According to DFT-r2SCAN, triclinic Li8Ta2S9 (lithium tantalum sulfide) (space group P-1, triclinic) has a magnetic moment of 0.00 μB per atom. At the r2SCAN+U level, monoclinic Ba3Co2FeO8 (barium cobalt iron oxide) (space group P2_1/m, monoclinic) shows a density of 6.06 g/cm³ and an energy above competing phases of 34 meV/atom. At the r2SCAN+rVV10 level, tetragonal sodium tetrafluoroaurate(III) (NaAuF4) (space group I4/mcm, tetragonal) shows a density of 6.15 g/cm³ and a cohesive energy of 3.34 eV/atom. Measurements on NaAuF4 (I4/mcm) find a density of 5.88 g/cm³ (KBrF4 type, powder, X-ray density). According to PBE0, Rb2HfF6 (space group R-3) has a formation energy of -3.57 eV per atom. At the DFT-r2SCAN level, monoclinic La2CrO6 (lanthanum chromium oxide) (space group C2/c, monoclinic) shows a formation energy of -3.04 eV per atom. According to DFT-HSE06, tetragonal RbNaZrF6 (rubidium sodium zirconium fluoride) (space group P4/nmm, tetragonal) has a calculated band gap of 9.16 eV. According to DFT-r2SCAN, triclinic CaU4O13 (calcium uranium oxide) (space group P-1, triclinic) (spin-paired calculation) has a volume of 14.8 Å³ per atom. At the r2SCAN+U level, NaFeO2 (space group Cc) shows a volume of 13.4 Å³ per atom. Measurements on NaFeO2 (Pna21) find a volume of 13.60 Å³/atom (diffraction).